## InS (indium monosulfide) in Pnnm
GW (G0W0@PBE) results
calculated E_gap: 2.29 eV
experimental value: band gap 2.11 eV (orthorhombic, single crystal, 10 K, optical absorption)

## AlGa5P6 in Cm, +2% biaxial strain in the (100) plane
PBE results
atomic volume: 21.5 Å³/atom

## WMoTe₄, ultrathin sheet
r²SCAN+SOC results
E_vac − E_CBM: 3.62 eV

## Pb₃HfF₁₀ in Pmmm
PET-MAD-S 1.6 (machine-learned potential) results
lowest zone-centre optic mode frequency (negative when imaginary): -110.4 cm-1

## rutile titania, under biaxial strain of +0.75% in the (100) plane
PBE results
calculated direct band gap: 1.848 eV
experimental value: unstrained TiO2 (rutile, P42/mnm): smallest direct gap 3.2 eV

## GaScN₂ in P3m1
PBEsol results
harmonic average of the effective mass of holes over crystal directions: 0.651 m_0

## MoPt in P4/mmm
PBE results
lowest zone-centre optic mode frequency (negative when imaginary): 129.2 cm-1

## Fe₂CoPt₂Ir₃ in Pmm2, under biaxial strain of -2% in the (010) plane
CHGNet 0.3.0 (machine-learned potential) results
strain energy E_s: 5.479 meV/atom
avg. in-plane stress (+ = tension): -3.356 GPa

## PtCuAl in P3m1, under 9 GPa
rev-vdW-DF2 results
electronic DOS in a window of about ±0.2 eV centered on the Fermi energy: 0.452 states/eV per atom
Fermi-surface average of v_F: 6.925 10⁵ m/s

## WMo₂S₆ in P3m1, +2% axial strain in the [112̄0] direction
GFN1-xTB (tight binding) results
remark: doubtful: it relaxed to a cell whose proportions differ from the given one's by over 8%
harmonic average of the effective mass of holes over crystal directions: 0.742 m_0
strain energy E_s: 3.237 meV/atom
uniaxial stress (+ tensile, − compressive): 2.917 GPa

## Ba₃Ti₂SnO₉ in Cmmm, under biaxial strain of -2% in the (001) plane
PBE results
strain energy E_s: 11.13 meV/atom
avg. in-plane stress (+ = tension): -6.614 GPa

## SiSn in P3m1
PBE results
density ρ: 4.368 g/cm3
average distance from each atom to its closest neighbor: 2.559 Å
lattice parameter a: 4.287 Å
unit cell dimension c: 14.03 Å
Sn-site bond length averaged over the 4 nearest neighbours: 2.660 Å

## TaTi₂C₃ in Immm, applied [001]–[100] shear of +6.75%
vdW-DF results
electronic DOS in a window of about ±0.2 eV centered on the Fermi energy: 0.279 states/eV per atom

## NaFeO2 in C2/m
r2SCAN results
maximum spin magnetic moment on a single atom: 4.053 μ_B
experimental value: NaFeO2 (β, Pna21): ordered moment 4.2 μB (for Fe, 290 K)

## GaB5N3As3 in P-6m2
rev-vdW-DF2 results
atomic volume: 14.0 Å³/atom

## RuWO₅ in I4mm, applied [100]–[001] shear of +2.25%
PBE results
electronic DOS in a window of about ±0.2 eV centered on the Fermi energy: 0.718 states/eV per atom
maximum spin magnetic moment on a single atom: 0.001 μ_B

## Nb₃Zr₂N₅ in R3̄m
PBE results
formation enthalpy: -1.31 eV atom⁻¹

## B₄N₃P in Pmm2, +3.6% axial strain in the [010] direction
PBEsol results
maximum first-shell N–neighbour separation r_max: 1.700 Å
mean transverse strain ε_trans: -0.610 %

## In2TeS in Fmmm
PET-MAD-S 1.6 (machine-learned potential) results
atomic volume: 30.0 Å³/atom

## Al3GaN2As2 in Fmm2
PBE results
atomic volume: 16.3 Å³/atom

## cubic ETO, under biaxial strain of +1.2% in the (110) plane
PBEsol results
maximum spin magnetic moment on a single atom: 6.494 μ_B
strain energy E_s: 3.390 meV/atom
avg. in-plane stress (+ = tension): 4.099 GPa

## CsTlTiF6 in P3m1, -3% uniaxial strain along [11-20]
PBE0 results
calculated direct band gap: 6.083 eV

## HP3-silicon disulfide
GW (G0W0@PBE) results
calculated direct band gap: 4.732 eV

## zinc-blende boron arsenide
GW (G0W0@PBE) results
calculated E_gap: 1.82 eV
experimental value: band gap 1.81 eV (cubic)